First-principles data

WC gives β-Si<sub>3</sub>N<sub>4</sub> [P6<sub>3</sub>/m] (under 8 GPa pressure) an average volume per atom of 10.2 Å3/atom. In experiments on Si3N4 (P63/m) at ambient pressure, the volume is 10.42 Å³/atom (diffraction).

PBEsol predicts that TaNbC<sub>2</sub> [P-6] ((10-10)-plane biaxial strain: -3%) has an average volume per atom of 11.7 Å3/atom.

PET-MAD-S 1.6 (machine-learned potential) predicts that GaAlSb2 [Cm] (+0.8% biaxial strain in the (001) plane) has an average volume per atom of 29.5 Å3/atom.

AM05 gives YAlN<sub>2</sub> [P3m1] an average volume per atom of 14.1 Å3/atom.